According to DD-RSH-CAM, MgSc2Se2Te2 (P1) (cell parameters taken from MgGa2Se2Te2) has a calculated Eg^dir of 2.914 eV. At the PET-OMat-S+D3(BJ) (machine-learned potential) level, Cu2SiS2Te (Imm2) (12 GPa) shows an average volume per atom of 17.4 Å3/atom. According to HSE03, SrPd2In5 intermetallic (C2/m) (cell parameters taken from SrCu2In5) has a mean density of states in a window of roughly ±0.2 eV centred on EF of 0.285 states/eV per atom. At the optB88-vdW level, strontium palladium arsenide (SrPdAs) (P6_3/mmc) shows an E_f of -1.00 eV atom⁻¹. At the PBEsol+DMFT level, ScReNi4 intermetallic (F-43m) shows a maximum PM-phase persistent d-shell moment of 0.153 μ_B, a maximum instantaneous local moment of a d shell of 1.054 μ_B and a quasiparticle mass renormalization of 1.348. According to r2SCAN meta-GGA, molybdenum cobalt silicide (MoCo3Si4) (R3) has an average volume per atom of 11.8 Å3/atom. At the optB86b-vdW level, fcc palladium (under biaxial strain of +1.5% in the (111) plane) shows an average volume per atom of 15.1 Å3/atom. As measured, unstrained Pd (Fm-3m) has a volume of 14.75 Å³/atom (diffraction). According to PET-MAD-S 1.6 (machine-learned potential), ZrPdIn5 intermetallic (P4/mmm) has an average volume per atom of 22.3 Å3/atom. According to r2SCAN meta-GGA, SnSe (stannous selenide) (I4/m) has a mean electronic dielectric constant ε∞ of 7.996 and a static refractive index n(0) averaged over directions of 2.828. Experiment gives SnSe (Pnma) an electronic permittivity of 18 (single crystal, along b, 295 K, far-infrared reflectance) and a refractive index of 3.8 (at 589 nm). According to r2SCAN meta-GGA, KSbO2 (C2/c) has a mean bond length between the K site and its 6 nearest neighbours of 2.855 Å. According to r2SCAN-L, Cu2HgGeS2Te2 (Fmm2) has a mean density of states in a window of roughly ±0.2 eV centred on EF of 0.102 states/eV per atom. According to r2SCAN+D3(BJ), RhSn2 intermetallic (I4/mcm) (remark: doubtful) has a mean density of states in a window of roughly ±0.4 eV centred on EF of 0.371 states/eV per atom. At the DFT (PBEsol) level, calcium platinum gold phosphide (Ca2PtAuP2) (P-6m2) (remark: without LO-TO splitting) shows a highest phonon wavenumber at q = 0 (without LO–TO splitting) of 316 1/cm. At the r2SCAN+D3(BJ) level, Cd2MgBeS2Se2 (Pm) (remark: doubtful: it includes the strain energy of another functional's geometry) shows a ΔE_mix vs. Pmn21 CdBeSSe and Pmn21 CdMgSSe of 18.75 meV atom⁻¹. According to DFT-LDA, barium strontium mercury arsenide (BaSrHgAs2) (Cmc2_1) (remark: doubtful: it includes the strain energy of another functional's geometry) has an E_f of -0.96 eV atom⁻¹. According to DFT (PBEsol), CsInBr2 (R-3m) (+1.5% biaxial strain in the (0001) plane) has an average volume per atom of 40.4 Å3/atom. According to DFT-LDA, VPt (Pm-3m) has a mean density of states in a window of roughly ±0.2 eV centred on EF of 1.969 states/eV per atom, a mean Fermi velocity ⟨vF⟩ of 2.958 10⁵ m/s, a spin polarisation in the vicinity of the Fermi level of 32.91 % and a maximum local spin moment of 1.223 μ_B. At the HSE06 hybrid DFT level, K2NbRuO6 (P4/mmm) (remark: doubtful: it includes the strain energy of another functional's geometry) shows an E_f of -1.86 eV atom⁻¹. At the DFT (PBEsol) level, MgAg2SiSe4 (I-42m) shows a calculated E_gap of 0.00 eV. At the SOGGA level, ordered Al2S2Te0.5Se0.5 (Imm2) (remark: doubtful: it includes the strain energy of another functional's geometry) shows an E_f of -0.85 eV atom⁻¹. According to r2SCAN+rVV10, ZrSeTe (C2/m) (+1.6% uniaxial deformation along [100]) has a mean density of states in a window of roughly ±0.2 eV centred on EF of 0.087 states/eV per atom, an energy relative to the unstrained structure of 0.687 meV atom⁻¹ and a uniaxial stress (tension positive) of 0.446 GPa. According to MACE-MPA-0 (machine-learned potential), niobium indium oxide (NbInO2) (R-3m) (remark: without LO-TO splitting) has a highest phonon wavenumber at q = 0 (without LO–TO splitting) of 453 1/cm. At the DFT (PBEsol) level, titanium nickel silicide (TiNiSi4) (R-3m) shows a mean density of states in a window of roughly ±0.2 eV centred on EF of 0.353 states/eV per atom, an isotropic shear modulus μ (Hill approximation) of 80.89 GPa, a Young's modulus (Voigt–Reuss–Hill average) of 204.0 GPa, a C11 of 229.9 GPa, a C12 of 112.6 GPa and a C13 of 73.86 GPa. According to DFT (PBEsol), Sr4PtPd (P-1) has an a of 4.329 Å, a unit cell dimension b of 7.513 Å, a c of 8.167 Å, a theoretical density of 4.803 g cm⁻³, a mean NN distance of 2.962 Å and a mean separation ⟨d⟩ between palladium and its 6 closest neighbors of 2.991 Å.